Calculated properties

1. orthorhombic calcium aluminum antimonide Ca₅Al₂Sb₆ in #55: hybrid DFT (HSE06) computed Eg^dir 0.63 eV; vs experimental value: optical gap 0.65 eV (Ca5Ga2As6 type, optical absorption)
2. monoclinic Ag3 P2 S8 Y1 in #15: hybrid DFT (HSE06) computed Eg^dir 3.04 eV, computed electronic band gap Eg with SOC included 2.98 eV
3. orthorhombic neodymium iron oxide Nd₃FeO₆ in #36: hybrid DFT (HSE06) (remark: 4f levels left out) computed Eg^dir 4.70 eV
4. rutile tin(IV) oxide: hybrid DFT (HSE06) computed Eg^dir 2.84 eV, computed electronic band gap Eg with SOC included 2.84 eV; vs experimental value: band gap 3.8 eV (rutile, powder, UV-vis-NIR diffuse reflectance), band gap 3.6 eV (tetragonal)
5. tetragonal Ag1 Cu1 Si1 Te4 Zn1 in #82: hybrid DFT (HSE06) computed Eg^dir 1.66 eV
6. zinc-blende ZnS in F-43m: r²SCANh computed Eg^dir 3.37 eV, ρ 4.13 g/cm3, decomposition energy (negative if stable) -620 meV atom⁻¹; vs experimental value: band gap 3.67 eV (sphalerite), density 4.09 g/cm³ (sphalerite)
7. trigonal magnesium cadmium oxide Mg₂CdO₃ in #164: hybrid DFT (HSE06) computed Eg^dir 3.83 eV, ρ 5.49 g/cm3, decomposition energy (negative if stable) 55 meV atom⁻¹
8. rhombohedral neodymium holmium zirconium oxide Nd₃HoZr₄O₁₄ in #166: hybrid DFT (HSE06) (remark: 4f levels left out) computed Eg^dir 4.91 eV, computed electronic band gap Eg with SOC included 4.86 eV
9. tetragonal strontium hafnium nitride SrHfN₂ in #129: hybrid DFT (HSE06) computed Eg^dir 2.60 eV, computed electronic band gap Eg with SOC included 2.52 eV
10. Tm2TiO5 in Pnma: hybrid DFT (HSE06) (remark: 4f levels left out) computed Eg^dir 5.30 eV
11. tetragonal calcium zinc oxide CaZnO₂ in #123: hybrid DFT (HSE06) computed Eg^dir 2.74 eV
12. cubic Ba1 O6 Sr1 W1 Zn1 in #216: hybrid DFT (HSE06) computed Eg^dir 4.60 eV, computed electronic band gap Eg with SOC included 4.41 eV; vs experimental value: Ba1 O6 Sr1 W1 Zn1 (Fm-3m): band gap 3.5 eV (powder, 295 K, diffuse reflectance)
13. monoclinic Al2 Ge2 O7 in #15: hybrid DFT (HSE06) computed Eg^dir 5.69 eV
14. rhombohedral barium tin phosphide BaSn₂P₂ in #166: hybrid DFT (HSE06) computed Eg^dir 0.18 eV, computed electronic band gap Eg with SOC included 0.16 eV
15. monoclinic rubidium lead telluride Rb₂Pb₂Te₃ in #15: hybrid DFT (HSE06) computed Eg^dir 1.14 eV, computed electronic band gap Eg with SOC included 0.60 eV
16. tetragonal Cd2 Ge1 P4 Sn1 in #82: r²SCANh computed Eg^dir 1.53 eV, computed electronic band gap Eg with SOC included 1.53 eV, ρ 4.71 g/cm3, decomposition energy (negative if stable) 4 meV atom⁻¹
17. triclinic copper vanadium oxide Cu₅V₂O₁₀ in #2: r²SCAN+U+rVV10 computed Eg^dir 1.87 eV
18. cubic magnesium manganese oxide Mg₆MnO₈ in #225: hybrid DFT (HSE06) computed Eg^dir 4.67 eV
19. trigonal Bi1 In1 O6 Te1 in #163: hybrid DFT (HSE06) computed Eg^dir 3.68 eV
20. monoclinic La1 O4 Sr1 in #8: hybrid DFT (HSE06) computed Eg^dir 1.96 eV, computed electronic band gap Eg with SOC included 1.63 eV
21. rhombohedral strontium gallium oxide Sr₃Ga₂O₆ in #148: DFT (r2SCAN) computed Eg^dir 3.47 eV
22. tetragonal sodium magnesium fluoride Na₃Mg₂F₇ in #139: hybrid DFT (HSE06) computed Eg^dir 8.45 eV
23. orthorhombic ordered Ga₀.₅Al₀.₅N in #33: hybrid DFT (HSE06) computed Eg^dir 4.40 eV, ρ 4.76 g/cm3, decomposition energy (negative if stable) 2 meV atom⁻¹
24. chalcopyrite silver gallium disulfide: hybrid DFT (HSE06) computed Eg^dir 2.23 eV, ρ 4.61 g/cm3, decomposition energy (negative if stable) -91 meV atom⁻¹; vs experimental value: band gap 2.73 eV (chalcopyrite, 300 K), density 4.702 g/cm³ (298 K)